- TaTiCN (space group Pmm2): PBEsol lowest optical-branch frequency at the BZ center (negative for an imaginary mode) 133.6 cm^-1
- ordered Mg0.2Zn0.8Se (space group R3m): r2SCAN lowest optical-branch frequency at the BZ center (negative for an imaginary mode) 34.69 cm^-1, average lattice thermal conductivity at room temperature 13.00 W/m-K, lattice thermal conductivity κ_⊥ (normal to c) at room temperature 14.54 W/m-K, average lattice thermal conductivity of the isotopically pure crystal at room temperature 13.78 W/m-K
- Cu3Sn (space group I4/mmm): r2SCAN lowest optical-branch frequency at the BZ center (negative for an imaginary mode) 101.6 cm^-1, ρ_ab (phonon-limited, 300 K) 5.473 μΩ-cm, c-axis electron-phonon resistivity at room temperature 6.318 μΩ-cm, λ_ep 0.276, electronic mean free path at room temperature 17.96 nm [experimental value: Cu3Sn (Cmcm): resistivity = 8.93 μΩ cm (polycrystal, 295 K, van der Pauw)]
- Sn2TiTe6 (space group P-3m1): HSE06+D3(BJ) lowest optical-branch frequency at the BZ center (negative for an imaginary mode) 22.87 cm^-1
- GaSb2BP4 (space group Pm): r2SCAN lowest optical-branch frequency at the BZ center (negative for an imaginary mode) 62.52 cm^-1
- GeSi4C5 (space group Cm): PBEsol lowest optical-branch frequency at the BZ center (negative for an imaginary mode) 151.2 cm^-1
- PdCu2 (space group C2/m): PET-OMat-S (machine-learned potential) lowest optical-branch frequency at the BZ center (negative for an imaginary mode) 105.7 cm^-1
- IrTeCl (space group P3m1): PET-MAD-S 1.6+D3(BJ) (machine-learned potential) lowest optical-branch frequency at the BZ center (negative for an imaginary mode) 160.5 cm^-1, average lattice thermal conductivity at room temperature 14.21 W/m-K, lattice thermal conductivity κ_⊥ (normal to c) at room temperature 20.56 W/m-K, c-axis phonon thermal conductivity κ_ph at room temperature 1.526 W/m-K, average lattice thermal conductivity of the isotopically pure crystal at room temperature 14.45 W/m-K
- trichromium silicide (Cr3Si) (space group Pm-3n), biaxially strained by -3.6% in the (110) plane: r2SCAN lowest optical-branch frequency at the BZ center (negative for an imaginary mode) 223.9 cm^-1
- lithium oxide (Li2O) (space group P4_2/mnm): r²SCAN+D3(BJ)-ATM lowest optical-branch frequency at the BZ center (negative for an imaginary mode) 142.5 cm^-1, average electronic part of the relative permittivity 2.811, zero-frequency electronic refractive index (directional average) 1.677, birefringence n_∥ − n_⊥ relative to the optic axis -0.126 [experimental value: Li2O (Fm-3m): electronic permittivity = 2.68 (infrared reflectivity), refractive index = 1.644 (at 589.3 nm, 293 K)]
- α-aluminum arsenate, biaxially strained by +1.5% in the (0001) plane: HSE06 lowest optical-branch frequency at the BZ center (negative for an imaginary mode) 44.77 cm^-1
- Cd2SSe (space group P-4m2): PBEsol lowest optical-branch frequency at the BZ center (negative for an imaginary mode) 37.31 cm^-1
- HfTiInN (space group P-3m1): MACE-MPA-0 (machine-learned potential) lowest optical-branch frequency at the BZ center (negative for an imaginary mode) 54.06 cm^-1
- K3Ta2BiO9 (space group P-3m1), biaxially strained by +2.25% in the (0001) plane, cell otherwise fixed: HISS lowest optical-branch frequency at the BZ center (negative for an imaginary mode) 101.6 cm^-1
- L21 HfPd2Sn: PBEsol lowest optical-branch frequency at the BZ center (negative for an imaginary mode) 90.50 cm^-1
- Ta2NbAsP2 (space group Amm2), uniaxial strain ∥ [001]: -3%: r2SCAN lowest optical-branch frequency at the BZ center (negative for an imaginary mode) 138.9 cm^-1
- Ag2SiSe3 (space group Imm2): r2SCAN lowest optical-branch frequency at the BZ center (negative for an imaginary mode) 19.64 cm^-1
- Ga5PBi2Sb2 (space group R3m): PBEsol lowest optical-branch frequency at the BZ center (negative for an imaginary mode) 25.28 cm^-1
- In3AlNAs3 (space group Pmm2), under 2 GPa pressure: GFN1-xTB (tight binding) (remark: doubtful: it relaxed to a cell whose proportions differ from the given one's by over 8%) lowest optical-branch frequency at the BZ center (negative for an imaginary mode) -40.74 cm^-1
- NbZnPt2 (space group P4/mmm): r2SCAN lowest optical-branch frequency at the BZ center (negative for an imaginary mode) 33.33 cm^-1
- gray antimony (Sb), biaxially strained by +3% in the (10-10) plane, cell otherwise fixed: r2SCAN lowest optical-branch frequency at the BZ center (negative for an imaginary mode) 112.3 cm^-1
- Ni2PdS4 (space group Cmmm), under 6 GPa pressure: PBEsol lowest optical-branch frequency at the BZ center (negative for an imaginary mode) 74.99 cm^-1
- Cd2Zn4S5Se (space group R3m): Stillinger-Weber (force field) lowest optical-branch frequency at the BZ center (negative for an imaginary mode) 42.75 cm^-1
- BaMg2Au2 (space group I4/mmm): r2SCAN lowest optical-branch frequency at the BZ center (negative for an imaginary mode) 66.74 cm^-1
- Ca2AuCuP2 (space group P-6m2), +0.5% biaxial strain in the (10-10) plane: r2SCAN lowest optical-branch frequency at the BZ center (negative for an imaginary mode) 75.22 cm^-1
- Tl2SnTe (space group I-42d): SevenNet-0 (machine-learned potential) lowest optical-branch frequency at the BZ center (negative for an imaginary mode) 18.11 cm^-1
- LiLuOS (space group P4/nmm), same cell size and shape as LiLaOS: PBEsol lowest optical-branch frequency at the BZ center (negative for an imaginary mode) -70.83 cm^-1
- Pd7Zn (space group Fm-3m): PET-MAD-S 1.6 (machine-learned potential) lowest optical-branch frequency at the BZ center (negative for an imaginary mode) 63.84 cm^-1
- Nb3N (space group P-6m2), same cell size and shape as Re3N: PBEsol lowest optical-branch frequency at the BZ center (negative for an imaginary mode) -144.3 cm^-1
- B2 PdAl (space group Pm-3m), +2.4% biaxial strain in the (001) plane, other dimensions held: EAM (force field) lowest optical-branch frequency at the BZ center (negative for an imaginary mode) 193.5 cm^-1
- SrSb2Sc2O7 (space group R32): r2SCAN lowest optical-branch frequency at the BZ center (negative for an imaginary mode) 39.05 cm^-1, average electronic part of the relative permittivity 3.423, zero-frequency electronic refractive index (directional average) 1.850
- Ti6PtAg (space group Pm-3): PET-OMAD-S (machine-learned potential) lowest optical-branch frequency at the BZ center (negative for an imaginary mode) 120.7 cm^-1